Relaxed structures from a DFT study of Gd on Sb's site in Sb2Se3 (Pnma)

They can include metastable forms and reference structures, such as a clean host or a free molecule. Learned potentials proposed many of the starting structures, and made any amorphous part.

A periodic cell (GdSb47Se72), relaxed in r2SCAN+rVV10:
120
Lattice="0 11.9659 11.609 0 11.9659 -11.609 -12.0115 0 11.609" pbc="T T T"
Gd -0.066 12.961 -9.607
Se -0.633 10.994 -7.475
Se -0.631 14.927 -7.476
Sb -1.759 8.912 -5.355
Sb -1.73 12.96 -5.376
Sb -6.356 10.953 -3.827
Se -2.523 6.999 -3.574
Se -2.517 10.994 -3.586
Se -2.515 14.931 -3.587
Se -8.538 10.968 -2.282
Sb -0.294 3.042 -1.958
Sb -0.319 7.042 -2.03
Sb -0.342 10.994 -2.026
Sb -0.344 14.924 -2.027
Sb -0.323 18.871 -2.03
Se -5.38 8.976 -1.526
Se -5.401 12.961 -1.504
Se -5.382 16.947 -1.522
Se -1.537 5.058 -0.685
Se -1.529 9.024 -0.672
Se -1.532 16.896 -0.672
Se -1.54 20.86 -0.687
Se -1.531 12.962 -0.644
Sb -7.766 8.974 -0.469
Sb -7.78 12.958 -0.448
Sb -4.253 7.007 0.419
Sb -4.277 10.978 0.419
Sb -4.278 14.951 0.421
Sb -4.254 18.926 0.423
Se -10.583 10.887 0.593
Se -6.634 6.984 1.472
Se -6.667 10.968 1.467
Se -6.667 14.954 1.471
Se -3.458 5.008 2.211
Se -3.473 8.993 2.228
Se -3.489 12.962 2.228
Se -3.474 16.933 2.23
Se -3.457 20.92 2.214
Se -9.507 12.958 3.391
Se -9.483 8.927 3.468
Se -9.478 16.995 3.468
Sb -5.629 4.986 3.771
Sb -5.646 8.981 3.799
Sb -5.659 12.964 3.813
Sb -5.646 16.949 3.801
Sb -5.632 20.942 3.77
Se -0.654 7.016 4.331
Se -0.639 10.977 4.331
Se -0.64 14.946 4.33
Se -0.657 18.903 4.337
Se -4.462 6.983 5.145
Se -4.463 18.943 5.148
Se -4.426 3.018 5.166
Sb -10.233 11.02 5.156
Se -4.459 10.969 5.159
Sb -10.232 14.9 5.156
Se -4.459 14.953 5.159
Se -4.429 22.907 5.164
Sb -10.271 7.011 5.344
Sb -10.272 18.911 5.345
Sb -1.721 9.01 6.23
Sb -1.724 16.91 6.235
Sb -1.756 5.045 6.252
Sb -1.745 12.964 6.323
Se -7.491 0.995 6.374
Se -7.535 4.983 6.407
Se -7.543 8.981 6.396
Se -7.526 12.959 6.414
Se -7.542 16.937 6.398
Se -7.535 20.936 6.407
Se -11.374 9.008 7.243
Se -11.337 12.964 7.189
Se -11.371 16.914 7.24
Se -11.367 4.988 7.327
Sb -6.356 2.996 7.786
Sb -6.365 6.977 7.752
Sb -6.344 10.962 7.759
Sb -6.343 14.95 7.761
Sb -6.365 18.937 7.751
Se -2.524 6.955 8.032
Se -2.513 10.969 8.091
Se -2.516 14.95 8.096
Se -8.541 2.984 9.326
Se -8.518 7.001 9.336
Se -8.511 10.969 9.34
Se -8.509 14.947 9.342
Se -8.521 18.916 9.333
Sb -0.296 10.908 9.649
Se -5.337 8.968 10.099
Se -5.333 12.961 10.084
Se -5.337 16.951 10.099
Se -1.492 12.959 11.008
Sb -7.767 4.968 11.143
Sb -7.724 8.974 11.15
Sb -7.715 12.955 11.14
Sb -7.725 16.94 11.151
Sb -4.234 10.938 11.985
Sb -4.231 14.992 11.984
Se -10.584 3.067 12.201
Se -10.451 7.079 12.171
Se -10.453 10.996 12.218
Se -10.452 14.931 12.219
Se -10.453 18.846 12.17
Se -6.636 6.971 13.081
Se -6.59 10.982 13.084
Se -6.589 14.942 13.081
Sb -11.657 5.06 13.485
Sb -11.665 20.864 13.482
Sb -11.634 9.017 13.576
Sb -11.643 12.965 13.58
Sb -11.635 16.913 13.575
Se -3.376 12.961 13.808
Se -9.482 8.98 15.157
Se -9.486 12.963 15.169
Se -9.485 16.942 15.159
Sb -5.563 12.967 15.457
Sb -10.263 10.967 16.977
Sb -10.267 14.954 16.98
Se -11.365 8.97 18.934
Se -11.352 12.96 18.939

A periodic cell (GdSb47Se72, charge +2), relaxed in r2SCAN+rVV10:
120
Lattice="0 11.9659 11.609 0 11.9659 -11.609 -12.0115 0 11.609" pbc="T T T"
Gd -0.316 13.102 -9.549
Se -0.681 10.997 -7.419
Se -0.698 14.999 -7.414
Sb -1.798 8.954 -5.31
Sb -1.793 13.015 -5.25
Sb -6.405 10.969 -3.791
Se -2.531 7.048 -3.515
Se -2.515 11.011 -3.519
Se -2.507 15.002 -3.497
Se -8.587 10.993 -2.225
Sb -0.31 7.064 -1.974
Sb -0.309 11.03 -1.977
Sb -0.301 14.948 -1.932
Sb -0.284 3.061 -1.796
Sb -0.235 18.924 -1.755
Se -5.391 8.98 -1.523
Se -5.394 12.979 -1.505
Se -5.382 16.975 -1.506
Se -1.563 5.12 -0.632
Se -1.516 9.056 -0.633
Se -1.522 12.995 -0.618
Se -1.524 16.917 -0.555
Se -1.379 20.95 -0.585
Sb -7.743 8.964 -0.428
Sb -7.765 12.986 -0.443
Sb -4.251 10.98 0.427
Sb -4.262 6.988 0.451
Sb -4.287 14.979 0.453
Sb -4.235 18.962 0.462
Se -10.414 11.212 1.087
Se -6.646 6.997 1.501
Se -6.616 10.974 1.484
Se -6.664 14.983 1.506
Se -3.469 5.026 2.243
Se -3.454 8.998 2.237
Se -3.473 12.978 2.236
Se -3.447 20.941 2.246
Se -3.478 16.951 2.264
Se -9.56 12.447 2.946
Se -9.54 17.068 3.511
Se -9.465 8.86 3.62
Sb -5.624 5.009 3.817
Sb -5.61 9 3.817
Sb -5.644 12.974 3.797
Sb -5.656 16.97 3.807
Sb -5.623 20.953 3.803
Se -0.633 18.941 4.314
Se -0.668 7.086 4.385
Se -0.674 11.001 4.409
Se -0.674 14.953 4.406
Se -4.428 3.049 5.221
Se -4.447 7.003 5.195
Sb -10.282 10.923 5.208
Se -4.454 11.001 5.186
Se -4.488 14.963 5.181
Sb -10.208 19.049 5.231
Se -4.486 18.952 5.195
Se -4.443 22.922 5.226
Sb -10.419 15.13 5.394
Sb -10.297 6.908 5.496
Sb -1.727 8.98 6.246
Sb -1.793 5.089 6.322
Sb -1.778 12.996 6.305
Se -7.504 1.028 6.401
Se -7.529 5.025 6.449
Se -7.545 8.994 6.414
Se -7.623 12.972 6.369
Se -7.59 16.945 6.403
Sb -1.803 16.887 6.37
Se -7.565 20.944 6.435
Se -11.373 9.051 7.245
Se -11.286 16.905 7.172
Se -11.397 5.016 7.35
Se -11.376 13.014 7.266
Sb -6.405 11.007 7.727
Sb -6.406 14.952 7.724
Sb -6.367 3.022 7.834
Sb -6.342 7.002 7.79
Sb -6.405 18.948 7.779
Se -2.411 6.938 8.131
Se -2.542 10.981 8.132
Se -2.524 14.988 8.155
Se -8.558 3.014 9.367
Se -8.507 7.034 9.364
Sb -0.281 10.944 9.392
Se -8.522 10.994 9.372
Se -8.532 14.948 9.373
Se -8.548 18.932 9.387
Se -5.316 9.01 10.12
Se -5.328 12.981 10.127
Se -5.359 16.948 10.116
Se -1.501 12.99 11.007
Sb -7.757 5.016 11.163
Sb -7.702 9.012 11.174
Sb -7.713 12.977 11.181
Sb -7.739 16.937 11.182
Sb -4.236 10.97 11.982
Sb -4.261 14.994 11.988
Se -10.462 7.123 12.194
Se -10.45 11.038 12.238
Se -10.659 3.128 12.301
Se -10.456 14.932 12.267
Se -10.487 18.881 12.337
Se -6.622 7 13.113
Se -6.571 11.001 13.111
Se -6.602 14.963 13.118
Sb -11.735 5.155 13.509
Sb -11.677 9.069 13.542
Sb -11.668 12.98 13.611
Sb -11.679 16.892 13.636
Se -3.396 12.992 13.845
Sb -11.719 20.832 13.866
Se -9.498 9.081 15.139
Se -9.51 12.981 15.206
Se -9.5 16.922 15.221
Sb -5.575 12.988 15.534
Sb -10.261 14.968 16.982
Sb -10.29 11.025 17.05
Se -11.385 9.017 19.008
Se -11.405 12.978 18.999

A periodic cell (GdSb47Se72, charge -2), relaxed in r2SCAN+rVV10:
120
Lattice="0 11.9659 11.609 0 11.9659 -11.609 -12.0115 0 11.609" pbc="T T T"
Gd -0.171 12.947 -9.386
Se -0.694 10.959 -7.371
Se -0.696 14.937 -7.372
Sb -1.762 8.78 -5.298
Sb -1.773 12.95 -5.295
Sb -6.324 10.929 -3.81
Se -2.549 14.974 -3.554
Se -2.505 6.841 -3.52
Se -2.554 10.932 -3.549
Se -8.523 10.945 -2.248
Sb -0.357 10.966 -2.035
Sb -0.357 14.938 -2.032
Sb -0.317 6.944 -1.818
Sb -0.321 18.954 -1.826
Se -5.35 8.953 -1.521
Se -5.387 12.956 -1.52
Se -5.362 16.957 -1.52
Se -1.549 8.999 -0.657
Se -1.552 16.906 -0.656
Se -1.514 12.954 -0.646
Se -1.547 5.11 -0.495
Sb -7.768 12.953 -0.467
Se -1.546 20.787 -0.497
Sb -7.714 8.897 -0.425
Sb -4.244 10.955 0.439
Sb -4.25 14.97 0.439
Sb -4.176 18.984 0.448
Sb -4.172 6.936 0.45
Se -10.498 10.987 0.786
Se -6.612 6.97 1.496
Se -6.635 10.951 1.477
Se -6.641 14.964 1.479
Se -3.491 12.958 2.239
Se -3.486 4.999 2.291
Se -3.461 8.992 2.261
Se -3.464 16.926 2.261
Se -3.498 20.912 2.29
Se -9.509 8.986 3.486
Se -9.552 12.947 3.491
Se -9.508 16.919 3.481
Sb -5.686 5.012 3.815
Sb -5.672 8.984 3.78
Sb -5.683 12.962 3.801
Sb -5.673 16.934 3.781
Sb -5.69 20.911 3.825
Se -0.558 10.937 4.16
Se -0.554 14.971 4.154
Se -0.658 6.996 4.308
Se -0.655 18.907 4.317
Se -4.484 10.971 5.148
Se -4.484 3.028 5.217
Se -4.489 6.996 5.169
Sb -10.266 10.947 5.202
Se -4.484 14.945 5.151
Sb -10.267 14.956 5.2
Se -4.489 18.917 5.172
Se -4.482 22.887 5.218
Sb -10.294 6.947 5.378
Sb -10.297 18.955 5.37
Sb -1.758 5.153 6.303
Se -7.501 0.987 6.429
Se -7.535 9.003 6.424
Sb -1.709 9.114 6.351
Se -7.51 12.955 6.434
Sb -1.849 12.955 6.42
Sb -1.708 16.778 6.359
Se -7.535 16.908 6.426
Se -7.546 5.015 6.463
Se -7.546 20.895 6.464
Se -11.276 4.919 7.238
Se -11.385 8.954 7.267
Se -11.407 12.955 7.301
Se -11.381 16.945 7.258
Sb -6.278 10.968 7.734
Sb -6.276 14.937 7.732
Sb -6.332 3.01 7.802
Sb -6.333 7 7.771
Sb -6.327 18.905 7.765
Se -2.51 7.087 8.084
Se -2.388 11.036 8.142
Se -2.399 14.869 8.151
Se -8.53 2.995 9.364
Se -8.488 7.029 9.37
Se -8.455 10.974 9.352
Se -8.452 14.939 9.352
Se -8.483 18.879 9.367
Sb -11.694 2.457 10.068
Se -5.302 8.993 10.164
Se -5.312 12.956 10.156
Se -5.295 16.917 10.16
Sb -7.723 5.044 11.19
Sb -7.711 9.004 11.194
Se -1.58 12.934 11.244
Sb -7.731 12.955 11.151
Sb -7.705 16.907 11.191
Sb -4.253 10.955 12.058
Sb -4.251 14.972 12.052
Se -10.445 6.982 12.178
Se -10.454 10.937 12.189
Se -10.45 14.973 12.187
Se -10.443 18.92 12.169
Se -10.499 2.939 12.397
Se -6.615 6.978 13.105
Se -6.613 10.976 13.145
Se -6.609 14.933 13.141
Sb -11.772 5.088 13.459
Sb -11.763 20.808 13.463
Sb -11.58 12.96 13.597
Sb -11.629 9.03 13.658
Sb -11.621 16.881 13.661
Se -3.432 12.958 13.931
Se -9.436 8.89 15.113
Se -9.388 12.953 15.083
Se -9.429 17.016 15.115
Sb -5.648 12.96 15.539
Sb -10.24 10.975 16.929
Sb -10.237 14.927 16.927
Se -11.303 12.952 18.672
Se -11.278 9.018 18.842
Sb -11.702 11.444 21.678

A periodic cell (GdSb23Se36, charge +2), relaxed in HSE06:
60
Lattice="0 0 -11.609 0 -11.9659 0 -12.0115 0 0" pbc="T T T"
Sb -4.29 -8.931 -11.273
Sb -4.246 -1.019 -11.293
Sb -4.252 -4.981 -11.189
Se -10.663 -8.926 -10.89
Se -10.481 -4.951 -10.913
Se -10.421 -0.828 -10.52
Se -6.542 -0.997 -10.16
Se -6.59 -8.991 -10.14
Se -6.602 -4.987 -10.136
Sb -11.74 -6.927 -9.651
Se -3.411 -10.962 -9.456
Gd -0.338 -10.882 -9.526
Se -3.455 -6.978 -9.43
Sb -11.728 -3.047 -9.411
Se -3.423 -2.995 -9.444
Se -9.582 -11.561 -8.679
Se -9.595 -6.932 -8.025
Se -9.516 -3.064 -7.995
Sb -5.559 -6.961 -7.844
Sb -5.524 -2.97 -7.835
Sb -5.516 -10.952 -7.739
Se -0.697 -0.972 -7.361
Se -0.693 -8.991 -7.344
Se -0.642 -4.943 -7.208
Se -4.437 -8.929 -6.418
Se -4.454 -4.97 -6.438
Sb -10.321 -1.034 -6.365
Se -4.416 -0.986 -6.414
Sb -10.405 -8.807 -6.2
Sb -10.25 -4.994 -6.23
Se -7.552 -11.018 -5.283
Sb -1.747 -3.061 -5.34
Sb -1.801 -10.888 -5.215
Se -7.576 -7.03 -5.216
Sb -1.822 -6.958 -5.207
Se -7.557 -3.036 -5.219
Se -11.311 -7.081 -4.421
Se -11.407 -10.943 -4.304
Se -11.368 -2.883 -4.35
Sb -6.455 -9.021 -3.858
Sb -6.447 -5.029 -3.852
Sb -6.466 -1.027 -3.867
Se -2.333 -4.99 -3.505
Se -2.493 -0.976 -3.508
Se -2.455 -8.927 -3.449
Se -8.551 -9.006 -2.228
Se -8.524 -4.995 -2.212
Se -8.553 -1 -2.222
Sb -0.253 -0.937 -2.222
Sb -0.227 -8.92 -1.757
Sb -0.143 -4.918 -1.744
Se -5.375 -10.979 -1.514
Se -5.387 -6.997 -1.524
Se -5.357 -3 -1.53
Se -1.477 -10.96 -0.641
Se -1.527 -6.871 -0.626
Se -1.334 -2.9 -0.633
Sb -7.716 -10.992 -0.445
Sb -7.728 -7.022 -0.446
Sb -7.688 -3.01 -0.443

A periodic cell (GdSb23Se36, charge +1, net moment 1 μB), relaxed in HSE06:
60
Lattice="0 0 -11.609 0 -11.9659 0 -12.0115 0 0" pbc="T T T"
Sb -4.267 -8.934 -11.219
Sb -4.27 -4.967 -11.164
Sb -4.267 -1.004 -11.218
Se -10.426 -4.986 -10.998
Se -10.574 -8.929 -10.906
Se -10.57 -1.036 -10.907
Se -6.587 -8.993 -10.118
Se -6.612 -4.988 -10.105
Se -6.593 -0.994 -10.122
Sb -11.688 -6.935 -9.706
Sb -11.677 -3.027 -9.708
Gd -0.143 -10.958 -9.527
Se -3.414 -10.967 -9.419
Se -3.463 -6.976 -9.404
Se -3.458 -2.983 -9.405
Se -9.564 -10.966 -8.143
Se -9.555 -3.007 -8.057
Se -9.565 -6.945 -8.049
Sb -5.572 -6.96 -7.811
Sb -5.567 -2.962 -7.805
Sb -5.532 -10.942 -7.71
Se -0.688 -8.989 -7.362
Se -0.684 -0.953 -7.353
Se -0.711 -4.969 -7.18
Sb -10.303 -9.021 -6.403
Se -4.426 -8.929 -6.404
Se -4.46 -4.959 -6.436
Se -4.421 -0.987 -6.405
Sb -10.294 -0.933 -6.404
Sb -10.333 -4.976 -6.239
Sb -1.735 -6.921 -5.296
Sb -1.741 -3.006 -5.308
Se -7.482 -11.017 -5.209
Sb -1.717 -10.938 -5.247
Se -7.54 -7.032 -5.188
Se -7.533 -3.028 -5.189
Se -11.332 -10.963 -4.307
Se -11.36 -7.017 -4.311
Se -11.38 -2.942 -4.294
Sb -6.406 -9.004 -3.81
Sb -6.426 -5.025 -3.837
Sb -6.398 -1.045 -3.811
Se -2.46 -8.979 -3.494
Se -2.491 -4.971 -3.542
Se -2.463 -0.961 -3.501
Se -8.518 -8.999 -2.216
Se -8.513 -5 -2.213
Se -8.516 -1.007 -2.222
Sb -0.296 -4.968 -2.021
Sb -0.301 -1.003 -1.971
Sb -0.299 -8.943 -1.937
Se -5.391 -10.977 -1.483
Se -5.375 -6.989 -1.488
Se -5.373 -3.001 -1.489
Se -1.509 -6.933 -0.678
Se -1.512 -3.002 -0.686
Se -1.485 -10.965 -0.586
Sb -7.731 -11.005 -0.42
Sb -7.728 -7.023 -0.435
Sb -7.726 -3.001 -0.432

A periodic cell (GdSb23Se36), relaxed in HSE06:
60
Lattice="0 0 -11.609 0 -11.9659 0 -12.0115 0 0" pbc="T T T"
Sb -4.269 -8.931 -11.212
Sb -4.281 -4.964 -11.17
Sb -4.27 -0.999 -11.208
Se -10.576 -8.931 -10.954
Se -10.454 -5.015 -11.041
Se -10.582 -1.088 -10.967
Se -6.596 -8.987 -10.115
Se -6.621 -4.984 -10.104
Se -6.604 -0.988 -10.12
Sb -11.638 -6.962 -9.672
Sb -11.644 -3.052 -9.698
Gd -0.058 -10.982 -9.54
Se -3.432 -10.959 -9.411
Se -3.477 -6.97 -9.4
Se -3.477 -2.98 -9.398
Se -9.525 -10.988 -8.12
Se -9.545 -3.044 -8.055
Se -9.534 -6.951 -8.046
Sb -5.587 -6.954 -7.806
Sb -5.587 -2.955 -7.803
Sb -5.549 -10.937 -7.718
Se -0.641 -9.013 -7.375
Se -0.648 -0.96 -7.364
Se -0.682 -4.983 -7.168
Sb -10.258 -9.07 -6.386
Se -4.436 -8.925 -6.412
Se -4.467 -4.952 -6.445
Sb -10.263 -0.962 -6.386
Se -4.436 -0.979 -6.412
Sb -10.301 -5.009 -6.218
Sb -1.718 -10.948 -5.257
Sb -1.729 -6.933 -5.299
Sb -1.736 -3.004 -5.307
Se -7.483 -11.001 -5.183
Se -7.538 -7.021 -5.168
Se -7.537 -3.016 -5.167
Se -11.331 -10.973 -4.35
Se -11.376 -7.024 -4.306
Se -11.386 -2.956 -4.314
Sb -6.392 -8.997 -3.798
Sb -6.417 -5.018 -3.826
Sb -6.389 -1.037 -3.8
Se -2.507 -4.97 -3.565
Se -2.479 -8.995 -3.511
Se -2.479 -0.947 -3.511
Se -8.512 -8.989 -2.216
Se -8.51 -4.997 -2.211
Se -8.51 -1 -2.215
Sb -0.308 -4.955 -2.026
Sb -0.303 -0.998 -1.963
Sb -0.309 -8.927 -1.946
Se -5.398 -10.97 -1.47
Se -5.386 -6.977 -1.475
Se -5.388 -2.992 -1.473
Se -1.526 -6.928 -0.693
Se -1.533 -2.993 -0.695
Se -1.488 -10.964 -0.579
Sb -7.742 -10.989 -0.408
Sb -7.745 -7.016 -0.421
Sb -7.749 -2.994 -0.418

A periodic cell (GdSb23Se36, charge -1, net moment 1 μB), relaxed in HSE06:
60
Lattice="0 0 -11.609 0 -11.9659 0 -12.0115 0 0" pbc="T T T"
Sb -4.266 -8.925 -11.226
Sb -4.236 -4.953 -11.164
Sb -4.281 -0.986 -11.233
Se -10.464 -5.004 -11.078
Se -10.58 -8.939 -10.96
Se -10.571 -1.087 -10.978
Se -6.603 -8.993 -10.129
Se -6.625 -4.983 -10.093
Se -6.613 -0.984 -10.124
Sb -11.682 -6.951 -9.697
Sb -11.679 -3.07 -9.724
Gd -0.063 -10.987 -9.545
Se -3.431 -10.955 -9.418
Se -3.483 -6.966 -9.398
Se -3.465 -2.973 -9.403
Se -9.521 -10.996 -8.143
Se -9.553 -6.947 -8.075
Se -9.572 -3.069 -8.081
Sb -5.614 -6.952 -7.812
Sb -5.592 -2.948 -7.82
Sb -5.544 -10.93 -7.718
Se -0.624 -9.014 -7.423
Se -0.645 -0.958 -7.386
Se -0.7 -4.986 -7.165
Se -4.479 -4.953 -6.453
Sb -10.25 -9.081 -6.408
Se -4.438 -8.92 -6.42
Sb -10.268 -0.954 -6.393
Se -4.43 -0.977 -6.422
Sb -10.311 -5.021 -6.239
Sb -1.728 -6.931 -5.274
Sb -1.729 -3.006 -5.289
Se -7.475 -10.995 -5.177
Sb -1.715 -10.945 -5.24
Se -7.531 -7.021 -5.165
Se -7.538 -3.014 -5.174
Se -11.316 -10.975 -4.36
Se -11.373 -7.036 -4.303
Se -11.382 -2.949 -4.302
Sb -6.388 -9.001 -3.781
Sb -6.405 -5.017 -3.838
Sb -6.395 -1.043 -3.789
Se -2.508 -4.971 -3.559
Se -2.46 -9.006 -3.484
Se -2.453 -0.917 -3.492
Se -8.519 -8.992 -2.203
Se -8.498 -5 -2.205
Se -8.521 -1.007 -2.213
Sb -0.309 -4.954 -1.971
Sb -0.28 -8.973 -1.89
Sb -0.249 -0.95 -1.935
Se -5.398 -10.967 -1.475
Se -5.375 -6.975 -1.476
Se -5.381 -2.987 -1.469
Se -1.541 -6.912 -0.655
Se -1.548 -3.003 -0.692
Se -1.499 -10.97 -0.544
Sb -7.77 -10.996 -0.406
Sb -7.735 -7.01 -0.404
Sb -7.743 -3.015 -0.402

A periodic cell (GdSb23Se36, charge +2), relaxed in DD-RSH-CAM:
60
Lattice="0 0 -11.609 0 -11.9659 0 -12.0115 0 0" pbc="T T T"
Sb -4.284 -8.934 -11.273
Sb -4.239 -1.018 -11.293
Sb -4.246 -4.981 -11.191
Se -10.658 -8.929 -10.896
Se -10.476 -4.95 -10.914
Se -10.41 -0.822 -10.522
Se -6.544 -0.998 -10.157
Se -6.594 -8.991 -10.135
Se -6.604 -4.987 -10.129
Sb -11.749 -6.929 -9.653
Se -3.413 -10.962 -9.45
Gd -0.341 -10.884 -9.529
Se -3.449 -6.98 -9.425
Sb -11.736 -3.039 -9.411
Se -3.415 -2.995 -9.439
Se -9.574 -11.557 -8.677
Se -9.588 -6.938 -8.029
Se -9.512 -3.065 -7.999
Sb -5.569 -6.96 -7.843
Sb -5.533 -2.97 -7.833
Sb -5.536 -10.951 -7.733
Se -0.7 -0.974 -7.36
Se -0.697 -8.986 -7.343
Se -0.647 -4.947 -7.213
Se -4.439 -8.93 -6.411
Se -4.454 -4.97 -6.429
Sb -10.313 -1.034 -6.362
Se -4.418 -0.982 -6.405
Sb -10.398 -8.81 -6.2
Sb -10.246 -4.997 -6.227
Se -7.556 -11.02 -5.292
Sb -1.753 -3.059 -5.339
Sb -1.805 -10.887 -5.219
Se -7.575 -7.031 -5.226
Sb -1.825 -6.955 -5.21
Se -7.556 -3.038 -5.228
Se -11.305 -7.077 -4.414
Se -11.402 -10.946 -4.3
Se -11.364 -2.888 -4.343
Sb -6.446 -9.02 -3.861
Sb -6.438 -5.03 -3.855
Sb -6.459 -1.029 -3.871
Se -2.338 -4.989 -3.498
Se -2.495 -0.98 -3.503
Se -2.463 -8.926 -3.447
Se -8.559 -9.005 -2.235
Se -8.533 -4.994 -2.22
Se -8.562 -1 -2.228
Sb -0.245 -0.937 -2.225
Sb -0.219 -8.922 -1.76
Sb -0.133 -4.914 -1.739
Se -5.374 -10.979 -1.521
Se -5.384 -6.997 -1.531
Se -5.355 -3.001 -1.536
Se -1.482 -10.962 -0.646
Se -1.525 -6.871 -0.62
Se -1.333 -2.895 -0.624
Sb -7.723 -10.991 -0.447
Sb -7.735 -7.019 -0.447
Sb -7.695 -3.01 -0.444

A periodic cell (GdSb23Se36, charge +1, net moment 1 μB), relaxed in DD-RSH-CAM:
60
Lattice="0 0 -11.609 0 -11.9659 0 -12.0115 0 0" pbc="T T T"
Sb -4.261 -8.934 -11.223
Sb -4.264 -4.968 -11.167
Sb -4.262 -1.007 -11.222
Se -10.425 -4.989 -11.006
Se -10.563 -8.93 -10.917
Se -10.558 -1.038 -10.918
Se -6.586 -8.993 -10.107
Se -6.612 -4.987 -10.095
Se -6.593 -0.994 -10.111
Sb -11.695 -6.938 -9.715
Sb -11.684 -3.026 -9.717
Gd -0.149 -10.959 -9.539
Se -3.413 -10.968 -9.413
Se -3.461 -6.977 -9.396
Se -3.455 -2.985 -9.397
Se -9.564 -10.965 -8.146
Se -9.564 -6.944 -8.056
Se -9.555 -3.007 -8.063
Sb -5.583 -6.96 -7.801
Sb -5.577 -2.962 -7.796
Sb -5.547 -10.941 -7.698
Se -0.684 -8.986 -7.365
Se -0.681 -0.956 -7.355
Se -0.709 -4.968 -7.189
Sb -10.293 -9.019 -6.394
Se -4.424 -8.928 -6.396
Se -4.458 -4.958 -6.428
Se -4.419 -0.985 -6.397
Sb -10.284 -0.936 -6.394
Sb -10.326 -4.977 -6.234
Sb -1.722 -10.938 -5.251
Sb -1.741 -6.921 -5.298
Sb -1.75 -3.007 -5.31
Se -7.488 -11.018 -5.214
Se -7.544 -7.033 -5.197
Se -7.537 -3.028 -5.199
Se -11.333 -10.962 -4.299
Se -11.363 -7.016 -4.3
Se -11.383 -2.944 -4.286
Sb -6.396 -9.003 -3.821
Sb -6.418 -5.025 -3.848
Sb -6.387 -1.047 -3.821
Se -2.463 -8.978 -3.489
Se -2.492 -4.971 -3.532
Se -2.466 -0.96 -3.494
Se -8.519 -8.999 -2.225
Se -8.515 -4.999 -2.22
Se -8.517 -1.005 -2.231
Sb -0.285 -4.965 -2.015
Sb -0.291 -1.001 -1.967
Sb -0.29 -8.943 -1.932
Se -5.393 -10.978 -1.493
Se -5.376 -6.989 -1.499
Se -5.375 -3.004 -1.499
Se -1.51 -6.932 -0.671
Se -1.513 -2.999 -0.678
Se -1.498 -10.965 -0.593
Sb -7.739 -11.004 -0.416
Sb -7.735 -7.023 -0.431
Sb -7.734 -2.998 -0.428

A periodic cell (GdSb23Se36), relaxed in DD-RSH-CAM:
60
Lattice="0 0 -11.609 0 -11.9659 0 -12.0115 0 0" pbc="T T T"
Sb -4.263 -8.931 -11.216
Sb -4.276 -4.965 -11.173
Sb -4.264 -1.001 -11.211
Se -10.563 -8.933 -10.962
Se -10.452 -5.017 -11.048
Se -10.571 -1.087 -10.975
Se -6.595 -8.987 -10.105
Se -6.621 -4.984 -10.093
Se -6.604 -0.988 -10.11
Sb -11.65 -6.966 -9.682
Sb -11.655 -3.05 -9.71
Gd -0.071 -10.982 -9.553
Se -3.428 -10.959 -9.405
Se -3.474 -6.97 -9.392
Se -3.473 -2.981 -9.39
Se -9.529 -10.988 -8.125
Se -9.538 -6.951 -8.053
Se -9.548 -3.043 -8.062
Sb -5.595 -6.954 -7.798
Sb -5.595 -2.954 -7.794
Sb -5.561 -10.936 -7.707
Se -0.637 -9.009 -7.379
Se -0.644 -0.964 -7.368
Se -0.68 -4.982 -7.179
Sb -10.251 -9.066 -6.377
Se -4.434 -8.924 -6.403
Se -4.465 -4.95 -6.435
Sb -10.255 -0.965 -6.376
Se -4.434 -0.978 -6.402
Sb -10.296 -5.008 -6.213
Sb -1.723 -10.948 -5.262
Sb -1.735 -6.933 -5.303
Sb -1.744 -3.005 -5.31
Se -7.488 -11.003 -5.19
Se -7.542 -7.024 -5.178
Se -7.541 -3.015 -5.178
Se -11.331 -10.973 -4.34
Se -11.376 -7.024 -4.296
Se -11.387 -2.956 -4.303
Sb -6.383 -8.997 -3.807
Sb -6.41 -5.018 -3.835
Sb -6.379 -1.038 -3.808
Se -2.505 -4.97 -3.556
Se -2.478 -8.994 -3.505
Se -2.477 -0.947 -3.504
Se -8.514 -8.989 -2.225
Se -8.512 -4.996 -2.218
Se -8.512 -0.999 -2.224
Sb -0.296 -4.955 -2.017
Sb -0.292 -0.998 -1.954
Sb -0.299 -8.927 -1.936
Se -5.399 -10.97 -1.479
Se -5.387 -6.976 -1.485
Se -5.388 -2.993 -1.484
Se -1.528 -6.926 -0.685
Se -1.536 -2.993 -0.688
Se -1.502 -10.965 -0.586
Sb -7.749 -10.988 -0.406
Sb -7.752 -7.016 -0.418
Sb -7.754 -2.993 -0.416
